Simulation summary

* antifluorite Li₂S (Fm3̄m): GW (G₀W₀@LDA) theoretical minimum vertical band gap 6.002 eV
* ScAl₅N₆ (R32): revPBE theoretical minimum vertical band gap 2.775 eV
* YScBN₃ (Imm2): DFT-PBEsol theoretical minimum vertical band gap 0.757 eV
* rutile FeF2 (P42/mnm), +2% biaxial strain in the (001) plane: DFT-PBEsol (remark: doubtful: the gap is so narrow that the bands may be crossed or inverted) theoretical minimum vertical band gap 0.136 eV
* CsLiSO (P3m1): DFT-HSE06 theoretical minimum vertical band gap 2.019 eV
* ordered WSe₀.₅Te₁.₅ (P3m1): HSE06@PBE theoretical minimum vertical band gap 1.408 eV
* beta-Si₃N₄: PBE+D3(BJ) theoretical minimum vertical band gap 4.362 eV [lab value: Si3N4 (Fd-3m): band gap 5.05 eV]
* Cd4GeSiO8 (P3m1): DFT-PBEsol theoretical minimum vertical band gap 1.024 eV
* PbSiC₂ (P3m1), -1% biaxial strain in the (10-10) plane: HSE06@PBE theoretical minimum vertical band gap 1.501 eV
* Ba2CaZr3O9 (Cmmm): DFT-HSE06 theoretical minimum vertical band gap 5.081 eV
* ordered TiS₁.₇₅Se₀.₂₅ (Pm), on the lattice of Sn4S7Se: HSEsol theoretical minimum vertical band gap 1.256 eV
* HfGeTi2O8 (P2), +1.2% biaxial strain in the (001) plane: DFT-PBE theoretical minimum vertical band gap 2.568 eV
* wurtzite AlN (P63mc), +1.5% biaxial strain in the (0001) plane: PBE+D3(BJ) theoretical minimum vertical band gap 4.193 eV [lab value: unstrained AlN (2H, P63mc): band gap 6.2 eV (direct)]
* open-framework Si (Si24) (Cmcm), at 6 GPa: DFT-PBE theoretical minimum vertical band gap 0.460 eV [lab value: Si (Cmcm) at ambient pressure: smallest direct gap 1.39 eV (powder, optical absorption edge)]
* rutile SnO₂, -0.75% uniaxial strain along [100]: DFT-PBE theoretical minimum vertical band gap 1.070 eV [lab value: unstrained SnO2 (P42/mnm): band gap 3.6 eV (300 K, optical)]
* ordered Si₂.₅Ge₀.₅N₄ (Pm), +1.5% biaxial strain in the (001) plane: MS2 theoretical minimum vertical band gap 4.324 eV
* 14H-SiC, +0.8% biaxial strain in the (0001) plane: PBE+D3(BJ) theoretical minimum vertical band gap 2.911 eV [lab value: unstrained SiC (cubic, F-43m): smallest direct gap 6.0 eV (300 K)]
* ordered Sn₀.₇₅Ge₀.₂₅O₂ (C2/m): HSE06@PBE theoretical minimum vertical band gap 2.314 eV
* WMo₂Si₆ (C222), -4.5% biaxial strain in the (001) plane: DFT-HSE06 theoretical minimum vertical band gap 1.052 eV
* antifluorite Na₂O: GW (G₀W₀@LDA) theoretical minimum vertical band gap 4.068 eV
* In₂YAlN₄ (I4̄2m): HSE06@PBE theoretical minimum vertical band gap 2.352 eV
* Cs₂S₃ (Cmc2₁), on the lattice of Cs2Se3: DFT-PBE theoretical minimum vertical band gap 1.484 eV
* YGaO₃ (R32): DFT-HSE06 theoretical minimum vertical band gap 5.110 eV
* B₂AlP₂As (P3m1): PBEsol+SOC theoretical minimum vertical band gap 1.422 eV